First-principles data

At the MACE-MPA-0 (machine-learned potential) level, spinel LiTi2O4 (#227) shows a cell volume per atom of 10.7 Å^3/atom. Measurements on it find a volume of 10.55 Å³/atom (diffraction).
According to rev-vdW-DF2, trigonal S2 Se2 V1 W1 (#156) has a density of states N(E) averaged over approximately EF ± 0.2 eV of 0.598 states/eV per atom.